DFT results

At the G₀W₀@HSE06 level, CoAl2O4 (Fd-3m) shows a least direct gap within one spin by G0W0 from HSE06 of 6.49 eV, a splitting of the conduction edge between the spins by G0W0 from HSE06 of 0.00 eV, a band gap by G0W0 from HSE06 of 6.14 eV and a splitting of the valence edge between the spins by G0W0 from HSE06 of 0.00 eV. In the lab, CoAl2O4 (Fd-3m) shows a band gap of 3.9 eV (powder, nanostructure, diffuse reflectance).
At the r²SCAN level, hafnium silicide (Hf3Si2) (P4/mbm) shows a shear modulus of 105 GPa and a Young's modulus of 256 GPa.
According to r²SCAN, potassium indium tin oxide (K2In2SnO6) (Cmcm) has an energy of formation of -1.86 eV per atom.
According to GW (G₀W₀@HSE06), MgGa2GeN4 (I-42m) has a calculated band gap of 4.09 eV.